Calculated properties

Experiment gives unstrained Ru (P63/mmc) a volume of 13.57 Å³/atom (diffraction). GFN1-xTB (tight binding) predicts that hcp Ru (+3% (10-10) biaxial strain) has a volume of 15 Å³/atom.